Simulation summary

With LDA, we obtain for L12 Ni3Fe(111) surface (Pm-3m, no. 221) (8.2 Å thick film) a net magnetization of 1.2 μB per atom.

Calculations on the (110) surface of Fe3Co2Ni (P4/mmm) (6.1 Å film) with PBE yield a net magnetization of 2.1 μB per atom.

With LDA (VWN), we obtain for L12-ordered Fe3Pt(111) surface (6.4 Å thick film) a net magnetization of 2.1 μB per atom.

With PBEsol, we obtain for bcc Fe(111) surface (7.4 Å thick film) a net magnetization of 2.6 μB per atom.

With rev-vdW-DF2, we obtain for rhombohedral SnMgTiTe4 (R3m, no. 160) a net magnetization of 0.1 μB per atom.

With RPBE, we obtain for monoclinic IrCo(001) surface (C2/m, no. 12) (4.3 Å thick film) a net magnetization of 1.3 μB per atom.

Calculations on orthorhombic Li2CuO2(010) surface (Immm, no. 71) (7.4 Å thick film) with WC yield a net magnetization of 0.2 μB per atom.

With r2SCAN, we obtain for L12 VPt3(111) surface (4.5 Å thick film) a net magnetization of 0.4 μB per atom.

With PBE, we obtain for orthorhombic CuCrF4(100) surface (Cmmm, no. 65) (13.5 Å thick film) (remark: doubtful) a net magnetization of 0.6 μB per atom.

With PBEsol, we obtain for trigonal CrPtTe4(10-10) surface (P-3m1, no. 164) (13.7 Å thick film) a net magnetization of 0.4 μB per atom.

Calculations on a (010) film of FeSb2 (about 10 Å thick) with PBE yield a net magnetization of 0.5 μB per atom.

With PBE, we obtain for tetragonal FeNiTlS2(100) surface (I-4m2, no. 119) (3.7 Å thick film) (remark: not the ground state) a net magnetization of 0.4 μB per atom.

Calculations on the (001) surface of LiCu2F5 (Cmcm) (14.6 Å film) with PBEsol yield a net magnetization of 0.2 μB per atom.

Calculations on Heusler ZrCo2Sn(110) surface (Fm-3m, no. 225) (8.8 Å thick film) with r2SCAN+rVV10 yield a net magnetization of 0.4 μB per atom.

With LDA (VWN), we obtain for CaIrO3 (Cmcm) a net magnetization of 0.0 μB per atom. In experiments on CaIrO3 (Cmcm), the saturation moment per atom is 0.008 μB (polycrystal, 5 K, SQUID magnetometry).

Calculations on α-Sr2VO4(001) surface (18.8 Å thick film) with PBEsol yield a net magnetization of 0.1 μB per atom.